Computed values

formula, space group, system, method, remark, result, observed
HfCoIrSi2, Cmme, -, LDA, -, N(E) within ~0.2 eV of E_F 0.475 states/eV per atom; near-E_F spin polarization 2.19 %; highest spin moment of any atom 0.196 μ_B, -
MgB2ZrO6, R-3, -, MACE-MPA-0 (machine-learned potential), -, Hill-averaged shear modulus G_H 72.45 GPa; E_VRH 183.5 GPa; single-crystal elastic constant C11 288.5 GPa; single-crystal elastic constant C12 95.28 GPa; single-crystal elastic constant C13 70.53 GPa; single-crystal elastic constant C33 173.2 GPa, -
Pd3Pt2RuSi3, Pm, uniaxially strained by -2.25% along [100], r2SCAN, -, a-axis lattice constant 6.008 Å; lattice constant b 3.719 Å; lattice parameter c 6.234 Å; mass per unit volume 11.44 g/cm3; average nearest-neighbor distance 2.403 Å; shortest Si–neighbor distance in the first coordination shell 2.336 Å, -
CdMoO6Te, P-42_1m, -, r2SCAN+rVV10, -, atomic volume 14 Å³ per atom, volume 14.05 Å³/atom (diffraction)
cubic perovskite BTO, -, -, PBEsol, -, electron band mass 0.57 m₀, "BaTiO3 (phase not stated): electron mass 10 m_e (smallest effective mass, slightly oxygen-deficient)"
willemite-II silicon nitride, -, -, revPBE+D3(BJ), -, atomic volume 10 Å³ per atom, "Si3N4 (P63/m): volume 10.39 Å³/atom (150 K, diffraction)"
Sc4AlGaN6, C2/m, +1.6% biaxial strain in the (001) plane, PBEsol, -, longest N–neighbour distance in the first coordination sphere 2.337 Å; out-of-plane strain normal to (001) -0.692 %, -
HfTiSe4, P-3m1, +3% uniaxial strain along [11-20], r2SCAN+D3(BJ), -, atomic volume 24 Å³ per atom, -
CdCo4O5, Cm, -, PBEsol, -, mass per unit volume 6.198 g/cm3; average nearest-neighbor distance 1.923 Å; a-axis lattice constant 10.52 Å; lattice constant b 3.173 Å; lattice parameter c 7.844 Å; conventional unit-cell parameter β 118.8 degrees, -
LaLuTe6, Amm2, uniaxially strained by +2.4% along [100], PBE+D3(BJ), -, a-axis lattice constant 4.410 Å; lattice constant b 4.249 Å; lattice parameter c 25.50 Å; mass per unit volume 7.503 g/cm3; average nearest-neighbor distance 3.110 Å; shortest Lu–neighbor distance in the first coordination shell 3.114 Å, -
CuLi, R-3m, -, PBE, -, a-axis lattice constant 2.617 Å; lattice parameter c 13.03 Å; mass per unit volume 4.544 g/cm3; average nearest-neighbor distance 2.617 Å, -
Ca2O6PbTi, Fm-3m, -, PBE, -, electron band mass 0.38 m₀, -
Fe2Ni5, C2/m, -, MEAM (force field), without LO-TO splitting, highest Γ-point phonon frequency 294 cm⁻¹, -
ordered Cd0.75Zn0.25Se, P-43m, in the unit cell of Cd3ZnS4, PET-OMat-S (machine-learned potential), without LO-TO splitting, highest Γ-point phonon frequency 241 cm⁻¹, -
HfO5W, Pmn2_1, -0.5% (010) biaxial strain, PBEsol, -, atomic volume 14 Å³ per atom, -
BaCaO6Sn2, P4/mmm, -2.4% (001) biaxial strain, rigid-ion Morse (force field), -, atomic volume 13 Å³ per atom, -